{"formula": "Al3PAsSb", "sg": "Cm, monoclinic", "case": "[010], [001] shear strain component = +4.5%", "xc": "TPSSh", "calculated E_g (direct) [eV]": 1.422}
{"formula": "Sc2PbHfO6", "sg": "R3, rhombohedral", "case": "lattice parameters set to Sc2PbTiO6 values", "xc": "MS2", "calculated E_g (direct) [eV]": 3.302}
{"formula": "NaBiOTe", "sg": "P4/nmm, tetragonal", "xc": "HSE06", "calculated E_g (direct) [eV]": 1.235, "hole effective mass m_h* harmonically averaged over directions [m0]": 0.492}
{"formula": "TeO2", "sg": "Fdd2, orthorhombic", "case": "+2% isotropic strain within the (001) plane", "experiment": "unstrained TeO2 (alpha-TeO2 (paratellurite), P41212): smallest direct gap = 3.79 eV (powder, diffuse reflectance spectroscopy)", "xc": "HSE06", "calculated E_g (direct) [eV]": 4.984}
{"formula": "Sn2As2Te5", "sg": "P-3m1", "case": "+2% biaxial strain in the (0001) plane, other dimensions held", "xc": "revPBE0", "remark": "doubtful", "calculated E_g (direct) [eV]": 0.788}
{"formula": "argyrodite Li6PO5Cl", "xc": "HSE06", "calculated E_g (direct) [eV]": 7.322}
{"formula": "CdZn7S5Se3", "sg": "P3m1, trigonal", "case": "lattice parameters set to MgZn7S5Se3 values", "xc": "DSH", "calculated E_g (direct) [eV]": 2.378}
{"formula": "Li3NbO4", "sg": "I4/mmm, tetragonal", "case": "pressure: 1.5 GPa", "xc": "GW (G0W0@PBEsol)", "calculated E_g (direct) [eV]": 2.860}
{"formula": "CaAl2O4", "sg": "P21/m, monoclinic", "case": "+1.2% uniaxial deformation along [100]", "xc": "HSE06", "calculated E_g (direct) [eV]": 6.876}
{"formula": "Ba2ZrSnO6", "sg": "Fm-3m, cubic", "case": "pressure: 6 GPa", "experiment": "BaZr0.5Sn0.5O3 (alloy, Pm-3m) at ambient pressure: band gap = 4.2 eV (UV-vis diffuse reflectance at room temperature)", "xc": "DD-RSH-CAM", "calculated E_g (direct) [eV]": 7.549}
{"formula": "KInSi", "sg": "P-6m2, hexagonal", "xc": "LDA", "remark": "doubtful: the gap is so narrow that the bands may be crossed or inverted", "calculated E_g (direct) [eV]": 0.351}
{"formula": "CdAl2SeTe3", "sg": "P1, triclinic", "case": "+1.5% uniaxial deformation along [010]", "xc": "HSE06", "calculated E_g (direct) [eV]": 2.462}
{"formula": "CaZnAsH", "sg": "R-3m, rhombohedral", "xc": "HSE06", "calculated E_g (direct) [eV]": 2.752}
{"formula": "ScGaAlN3", "sg": "P3m1, trigonal", "case": "+0.75% isotropic strain within the (0001) plane", "xc": "vdW-DF-C09", "calculated E_g (direct) [eV]": 2.146}
{"formula": "zincblende SiGe", "xc": "WC", "calculated E_g (direct) [eV]": 1.544}
{"formula": "InGa4P5", "sg": "I-4, tetragonal", "xc": "PBEsol", "calculated E_g (direct) [eV]": 1.498}
{"formula": "Al5C3N", "sg": "P63mc, hexagonal", "case": "+3% biaxial strain in (10-10), no Poisson relaxation", "xc": "HSE06", "calculated E_g (direct) [eV]": 2.463}
{"formula": "AlB2N3", "sg": "Cm, monoclinic", "case": "+1% isotropic strain within the (001) plane", "xc": "HSE06", "calculated E_g (direct) [eV]": 4.595}
{"formula": "HfPt2S4Se2", "sg": "P-3m1", "case": "on the lattice of HfSn2S4Se2", "xc": "HSE12s", "calculated E_g (direct) [eV]": 1.802}
{"formula": "Pb6SSe5", "sg": "C2/m, monoclinic", "xc": "LDA", "remark": "doubtful: the gap is so narrow that the bands may be crossed or inverted", "calculated E_g (direct) [eV]": 0.026}
{"formula": "AgCuAl2S2Te2", "sg": "C2", "xc": "r²SCAN", "calculated E_g (direct) [eV]": 1.354}
{"formula": "cubic CdS", "sg": "F-43m, cubic", "case": "+2.4% uniaxial deformation along [111]", "experiment": "unstrained CdS (sphalerite, F-43m): band gap = 2.42 eV (298 K)", "xc": "r²SCAN+D4", "calculated E_g (direct) [eV]": 1.468}
{"formula": "YSc2GaN4", "sg": "Cmmm, orthorhombic", "xc": "PBEsol", "calculated E_g (direct) [eV]": 0.417}
{"formula": "InGa2Al2As5", "sg": "Imm2, orthorhombic", "xc": "AM05", "calculated E_g (direct) [eV]": 0.677}
{"formula": "In5Ga2P5As2", "sg": "R3m, rhombohedral", "case": "-1.5% isotropic strain within the (0001) plane", "xc": "RS-DDH", "calculated E_g (direct) [eV]": 0.758}
{"formula": "Cs2AgScCl6", "sg": "Fm-3m", "xc": "HSE06", "calculated E_g (direct) [eV]": 4.971}
{"formula": "GaAlN2", "sg": "P-4m2, tetragonal", "xc": "WC", "calculated E_g (direct) [eV]": 2.666}
{"formula": "LaYV2O8", "sg": "I-4m2, tetragonal", "case": "pressure: 12 GPa", "xc": "M06-SX", "calculated E_g (direct) [eV]": 5.358}
{"formula": "Lu2C3N6", "sg": "R32, rhombohedral", "case": "+1.5% isotropic strain within the (10-10) plane", "xc": "HISS", "calculated E_g (direct) [eV]": 5.519}
{"formula": "CsRb2TeF", "sg": "P4/mmm, tetragonal", "xc": "HSE06", "calculated E_g (direct) [eV]": 2.958}
{"formula": "CaGa2TiO6", "sg": "R3, rhombohedral", "xc": "evGW@r²SCAN", "calculated E_g (direct) [eV]": 6.471}
{"formula": "Al2TeSe4", "sg": "I4/m, tetragonal", "case": "pressure: 1 GPa", "xc": "AK13", "calculated E_g (direct) [eV]": 2.335}